Simulation summary

We ran DFT-PBEsol on cubic CsW2C6 [Fd-3m] (remark: doubtful: it includes the strain energy of another functional's geometry) and found that its heat of formation is 1.7 eV atom⁻¹.

When Hf2ZrTaSi4 [Pmm2] is calculated with DFT-PBEsol, the heat of formation is -0.5 eV atom⁻¹.

We ran RPBE on orthorhombic Fe3Co6InAl2 [Immm] (remark: doubtful: it includes the strain energy of another functional's geometry) and found that its heat of formation is -0.2 eV atom⁻¹.

We ran DFT (LDA) on tetragonal WMoSe6 [P4/mmm] and found that its heat of formation is 0.2 eV atom⁻¹.

When trigonal Sn5S3Se7 [P3m1] is calculated with optB88-vdW, the heat of formation is -0.3 eV atom⁻¹.

When monoclinic CuGaI3Br [Cm] is calculated with optB88-vdW (remark: doubtful: it includes the strain energy of another functional's geometry), the heat of formation is -0.6 eV atom⁻¹.

We ran DFT-r2SCAN on tetragonal MgSnO2 [P4mm] (remark: doubtful: it includes the strain energy of another functional's geometry) and found that its heat of formation is -1.9 eV atom⁻¹.

We ran PBE+U on BaScCo2O5 [P4/nmm] and found that its heat of formation is -2.4 eV atom⁻¹.

We ran DFT-PBE on rhombohedral Li4MnCo3O8 [R-3m] and found that its heat of formation is -1.6 eV atom⁻¹.

We ran DFT-PBE on PtNi3SiGe3 [Pm] (remark: doubtful: it includes the strain energy of another functional's geometry) and found that its heat of formation is -0.4 eV atom⁻¹.

We ran PET-OMat-S (machine-learned potential) on monoclinic PtPd3Si4 [Pm] and found that its heat of formation is -0.6 eV atom⁻¹.

We ran DFT-r2SCAN on monoclinic SnSSe [C2] and found that its heat of formation is -0.5 eV atom⁻¹.

We ran PET-OMAD-S (machine-learned potential) on trigonal HgZn3Te4 [P3m1] and found that its heat of formation is -0.3 eV atom⁻¹.

When Zn3Al2SnO8 [Cm] is calculated with DFT (LDA) (remark: doubtful: it includes the strain energy of another functional's geometry), the heat of formation is -2.4 eV atom⁻¹.

We ran DFT-PBEsol on monoclinic InGaO3 [C2/m] and found that its heat of formation is -1.7 eV atom⁻¹.

We ran DFT-PBE on monoclinic Mn2PCl [Cm] and found that its heat of formation is -0.4 eV atom⁻¹.

We ran SevenNet-l3i5 (machine-learned potential) on monoclinic FeCoSn2 [P2_1] and found that its heat of formation is 0.1 eV atom⁻¹.

When Cs2LiGaI6 [P4/mmm] is calculated with DFT-PBE, the heat of formation is -1.1 eV atom⁻¹.

We ran DFT-PBE on Pb2ZrTiO6 [P4/mmm] and found that its heat of formation is -2.4 eV atom⁻¹.

When Ru2Pt [P63/mmc] is calculated with DFT-PBE (remark: doubtful: it includes the strain energy of another functional's geometry), the heat of formation is 0.0 eV atom⁻¹.

When orthorhombic ferric vanadate [Cmmm] is calculated with DFT-PBEsol, the heat of formation is -2.0 eV atom⁻¹. When FeVO4 (P-1) is measured, the formation enthalpy is -277.72 kcal/mol (298 K).

When monoclinic HfZr2N3 [P2/m] is calculated with SevenNet-0 (machine-learned potential), the heat of formation is -1.7 eV atom⁻¹.

When orthorhombic yttrium orthoaluminate [Pnma] is calculated with DFT-r2SCAN, the heat of formation is -3.7 eV atom⁻¹. As measured, it has a formation enthalpy of -1813.4 kJ/mol, or -3.7589 eV/atom (perovskite, 298 K).

When ZrSe2 [P42/nmc] is calculated with rVV10, the heat of formation is -1.1 eV atom⁻¹.

When gamma-silicon nitride is calculated with vdW-DF-cx, the heat of formation is -1.3 eV atom⁻¹. Experiment gives Si3N4 (Fd-3m) a formation enthalpy of -776 kJ/mol (powder, oxide melt drop solution calorimetry).

When cubic GaTiO3 [Pm-3m] is calculated with MACE-MPA-0 (machine-learned potential), the heat of formation is -2.1 eV atom⁻¹.

We ran DFT-PBE on tetragonal Ba2TiMnO6 [P4/mmm] (remark: not the ground state; doubtful: it includes the strain energy of another functional's geometry) and found that its heat of formation is -2.6 eV atom⁻¹.

We ran r2SCAN+D3(BJ) on trigonal Ti5S7Se3 [P3m1] (remark: doubtful: it includes the strain energy of another functional's geometry) and found that its heat of formation is -1.5 eV atom⁻¹.

We ran DFT-PBEsol on orthorhombic Cs2OsCl3Br3 [Fmm2] and found that its heat of formation is -1.2 eV atom⁻¹.

We ran SevenNet-l3i5 (machine-learned potential) on orthorhombic In5AlAs4N2 [Pmm2] and found that its heat of formation is -0.1 eV atom⁻¹.

We ran PBE+U on rhombohedral K4MnZn3F12 [R-3m] and found that its heat of formation is -2.9 eV atom⁻¹.

When HfTiN2Cl2 [Pmm2] is calculated with PBE+D3(BJ), the heat of formation is -1.8 eV atom⁻¹.